First-principles data

1. scheelite SrWO4 (I41/a, No. 88): r²SCAN calculated smallest direct gap 4.845 eV
2. HfGeO4 (Cmmm, No. 65), (010) in-plane biaxial strain of -2.4%: HSE06@PBE calculated smallest direct gap 3.801 eV
3. AlN (P63/mmc): HSE06+SOC calculated smallest direct gap 3.824 eV [experimental value: AlN (F-43m): smallest direct gap 5.93 eV (film, spectroscopic ellipsometry)]
4. ZrSnSe4 (P-3m1, No. 164): HSE06@PBE calculated smallest direct gap 1.791 eV
5. Ge (P43212): rev-vdW-DF2 calculated smallest direct gap 0.224 eV
6. Ga2PAs (P3m1), -1% biaxial strain in the (10-10) plane: HSE06@PBE calculated smallest direct gap 1.527 eV [experimental value: GaP0.5As0.5 (alloy, F-43m): smallest direct gap 2.04 eV (polycrystal, 1e+17 carriers per cm³, 300 K, electroreflectance)]
7. BAlP2 (R3m, No. 160): HSE06@PBE calculated smallest direct gap 2.302 eV
8. ordered In0.5Al0.5P0.5As0.5 (R3m, No. 160): SCAN calculated smallest direct gap 1.656 eV